| Compound | Space group | System | Functional | Remark | Mean atomic volume [Å^3/atom] | measured |
|---|---|---|---|---|---|---|
| Si-III | - | P = 4.5 GPa | spline MEAM (force field) | - | 16.9 | Si (Ia-3) at ambient pressure: volume 18.26 Å³/atom (diffraction) |
| S2Sb2SnTe2 | No. 160 | +0.8% [1-100] uniaxial strain | LDA | - | 26.6 | - |
| MgTe4V2 | No. 12 | - | HSE06 | - | 25.6 | - |
| Ba2O9Sc4Sr | No. 166 | - | HSE06 | - | 14.1 | - |
| Li2Na2S3SeZr | No. 1 | - | PET-OMat-S (machine-learned potential) | - | 27.2 | - |
| Ge4SSeTe2 | No. 160 | biaxially strained by -0.5% in the (0001) plane | PET-OMat-S (machine-learned potential) | - | 25.3 | - |
| AlH5Li2 | No. 123 | - | SevenNet-0 (machine-learned potential) | - | 10.0 | - |
| Mn3MoRu2 | P4/mmm | - | r²SCAN | doubtful | 13.8 | - |